Computed values

Ta2CoB2 in Immm (using the Mo2CoB2 cell parameters) was studied in DFT-r2SCAN, where its DOS within ~0.2 eV of E_F equals 0.485 states/eV per atom.
Experimentally, MoBr3 (Pmmn) has a volume of 28.70 Å³/atom (298 K, diffraction). MoBr3 in Pm-3m was studied in DFT (LDA) (remark: not the ground state), where its atomic volume equals 31.0 Å³ per atom.
Within DFT-r2SCAN, Cu3Ni3Sn2 in Pm (-2.4% biaxial strain parallel to (010)) is found to have an atomic volume of 12.8 Å³ per atom.
Within DFT-PBEsol, Pt2AgAuGa4 in Pm (+2% biaxial strain parallel to (010)) (remark: doubtful) is found to have a strain energy E_s of 4.251 meV atom⁻¹.
Within LAK, In2NbVO8 in P2 is found to have an electron effective mass of 2.45 m_e.
Within DFT-r2SCAN, Ba3NbFe2S9 in P-3m1 (P = 0.5 GPa) is found to have a DOS within ~0.4 eV of E_F of 0.429 states/eV per atom, a spin polarisation near the Fermi level of -25.56 % and a maximum site-projected spin moment of 3.485 μ_B.
Within vdW-DF-cx+SOC, HfMnGaC in P-6m2 (spin-paired calculation) (remark: doubtful: it includes the strain energy of another functional's geometry) is found to have an energy relative to the FM-initialized state of 80.56 meV per Mn atom.
Within DFT-PBEsol, WTiTa2O8 in Cm is found to have an atomic volume of 12.6 Å³ per atom.
Within DFT-HSE06, Sc4RuPd2Zn in R-3m is found to have a DOS within ~0.2 eV of E_F of 0.443 states/eV per atom, a G_VRH of 50.83 GPa, an E_Hill of 132.3 GPa, a c11 of 179.7 GPa, a c12 of 83.81 GPa and a c13 of 75.73 GPa.
Pd8Ag in I4/mmm was studied in DFT-r2SCAN, where its atomic volume equals 15.2 Å³ per atom.
In experiments on unstrained Zn2PN3 (Cmc21), the band gap is 4.2 eV (powder, N K-edge X-ray emission and absorption spectroscopy). Within DFT-PBEsol, Zn2PN3 in Cmc2_1 (under biaxial strain of +2% in the (001) plane, other dimensions fixed) is found to have a computed VBM–CBM gap of 2.46 eV.
Within PBEsol+DMFT, MnBeZn2S4 in I-42m is found to have a maximum PM-phase persistent d-shell moment of 4.784 μ_B and a largest unscreened (instantaneous) d-shell local moment of 4.806 μ_B.
Within DFT-PBEsol, Ba3O in Cmme (remark: without LO-TO splitting) is found to have a top zone-centre optical mode of 405 cm^-1.
MnIrPt6 in I4/mmm (-1.2% biaxial strain in the (001) plane) was studied in DFT-r2SCAN, where its length of lattice vector a equals 5.474 Å, its c lattice constant equals 7.929 Å, its mass per unit volume equals 19.82 g/cm3, its mean distance to the closest neighbouring atom equals 2.737 Å, its smallest first-neighbour distance of platinum equals 2.737 Å and its longest Pt bond length in the first coordination shell equals 2.770 Å.
LiAg2PCl6 in R3 (-1% biaxial strain parallel to (0001)) was studied in r²SCAN+D3(BJ), where its atomic volume equals 31.1 Å³ per atom.
Ta2RhTe6 in C2/m was studied in DFT-PBEsol (remark: doubtful: it includes the strain energy of another functional's geometry), where its ΔE_f equals -0.34 eV per atom.
ZrZn2Sb in I-4m2 was studied in DFT-HSE06, where its computed VBM–CBM gap equals 0.00 eV.
In2AlBSb4 in Amm2 was studied in PET-MAD-S 1.6 (machine-learned potential), where its bulk modulus B_0 equals 52 GPa.
Within MS2, HfO2 in Pa-3 (remark: doubtful) is found to have a reciprocal of the direction-averaged inverse hole effective mass of 1.251 m_e.
Na5CuO2Te in P4/mmm (under +2.4% shear between [100] and [001]) was studied in mBJ, where its computed VBM–CBM gap equals 2.78 eV.
Ti3Ru2In3 in P-62m was studied in DFT-PBEsol, where its atomic volume equals 17.2 Å³ per atom.
Within DFT-HSE06, NbMo5N3 in P3m1 is found to have a ΔE_f of -0.31 eV per atom.
PtPdSb4 in P4/mmm was studied in DFT-PBEsol, where its atomic volume equals 23.3 Å³ per atom.
Experiment gives La3NbO7 (Cmcm) a volume of 15.01 Å³/atom (diffraction). La3NbO7 in Cmcm was studied in DFT-PBEsol, where its atomic volume equals 14.6 Å³ per atom.